* KCaICl4 [Imma]: HSEsol calculated min. direct gap 3.69 eV, ρ 2.56 g/cm^3
* Pb7Sb2F20 [C2/m]: HSE06 hybrid DFT calculated min. direct gap 5.87 eV, calculated band gap including spin-orbit coupling 5.40 eV
* Li3ScTiV3Co5Ge5 [Cm]: HSE06 hybrid DFT calculated min. direct gap 1.63 eV
* CuGe2BP4 [I-42m]: HSE06+D3 calculated min. direct gap 1.32 eV, ρ 4.36 g/cm^3
* MoNO2F5 [P1]: r²SCANh calculated min. direct gap 4.90 eV, ρ 3.00 g/cm^3, energy relative to competing phases 23 meV atom⁻¹
* CuCrS2 [P21/m]: HSE06 hybrid DFT calculated min. direct gap 1.82 eV [measured: CuCrS2 (R3m): smallest direct gap 1.21 eV (nanostructure, UV-vis-NIR absorption)]
* In2Al3BiSb4 [R3m]: HSE06+D3 calculated min. direct gap 1.04 eV
* In2S3 [P3112]: HSE06 hybrid DFT calculated min. direct gap 1.81 eV [measured: In2S3 (β, tetragonal, spinel type, I41/amd): smallest direct gap 2.03 eV]
* BONH2 [P21]: HSE06+D3 calculated min. direct gap 6.70 eV, ρ 1.72 g/cm^3
* ZnBe2Te3 [Cmc21]: HSE06 hybrid DFT calculated min. direct gap 3.03 eV
* Zn6As2Se3 [I-4m2]: HSE06 hybrid DFT calculated min. direct gap 1.05 eV
* PdO2 [P-3m1]: HSE06 hybrid DFT calculated min. direct gap 2.83 eV
* MgAgP [F-43m]: HSE06 hybrid DFT calculated min. direct gap 0.74 eV
* Mn2GeTe4 [Pnma]: HSE06 hybrid DFT calculated min. direct gap 0.39 eV
* ordered CsW1.5Mo1.5Te1.5Se1.5 [P-6]: r²SCAN+rVV10 calculated min. direct gap 0.40 eV
* Li6BP(PO4)2 [Pm]: HSE06 hybrid DFT calculated min. direct gap 1.58 eV
* RbSrSb [P4/nmm]: HSE06 hybrid DFT calculated min. direct gap 1.85 eV, calculated band gap including spin-orbit coupling 1.71 eV
* GaSbTe [Pnma]: HSE06 hybrid DFT calculated min. direct gap 0.93 eV
* Li2Sn2Te3 [R-3m]: HSE06+D3 calculated min. direct gap 0.87 eV, ρ 5.64 g/cm^3, energy relative to competing phases 47 meV atom⁻¹
* MnSiN2 [Pna21]: HSE06 hybrid DFT calculated min. direct gap 4.36 eV
* YSc3O6 [Ia-3]: HSE06 hybrid DFT calculated min. direct gap 5.48 eV, calculated band gap including spin-orbit coupling 5.43 eV, ρ 4.22 g/cm^3, energy relative to competing phases 33 meV atom⁻¹
* LaAl3(BO3)4 [R32]: HSE06 hybrid DFT calculated min. direct gap 7.29 eV, calculated band gap including spin-orbit coupling 7.13 eV, ρ 4.06 g/cm^3, energy relative to competing phases 18 meV atom⁻¹
* AgAlTe2 [P-4m2]: HSE06 hybrid DFT calculated min. direct gap 1.48 eV [measured: AgAlTe2 (I-42d): band gap 2.3 eV]
* zinc-blende GaP [F-43m]: HSE06 hybrid DFT calculated min. direct gap 2.79 eV [measured: smallest direct gap 2.9 eV (sphalerite)]
* TlPbZrTaO6 [R3m]: HSE06 hybrid DFT calculated min. direct gap 3.19 eV, ρ 9.28 g/cm^3, energy relative to competing phases 66 meV atom⁻¹
* KLiLaTaO5 [P4/nmm]: HSE06 hybrid DFT calculated min. direct gap 4.99 eV, calculated band gap including spin-orbit coupling 4.92 eV
* HgIn2S4 [Fd-3m]: HSE06 hybrid DFT calculated min. direct gap 1.78 eV [measured: smallest direct gap 1.75 eV (optical reflection)]
* AgGa3SbAsS2 [Pmc21]: HSE06 hybrid DFT calculated min. direct gap 0.62 eV, calculated band gap including spin-orbit coupling 0.59 eV, ρ 5.02 g/cm^3, energy relative to competing phases 46 meV atom⁻¹
* CdGaPS [R3m]: r²SCANh calculated min. direct gap 2.24 eV, calculated band gap including spin-orbit coupling 2.22 eV, ρ 4.55 g/cm^3, energy relative to competing phases 41 meV atom⁻¹
* Bi3Cu9Cd3SnS13 [R3]: HSE06 hybrid DFT calculated min. direct gap 2.03 eV, ρ 5.62 g/cm^3, energy relative to competing phases 22 meV atom⁻¹
* MgAl3NOF12 [P1]: HSE06 hybrid DFT calculated min. direct gap 3.92 eV
* AgGa3Sb2Te2 [P-4m2]: HSE06 hybrid DFT calculated min. direct gap 0.54 eV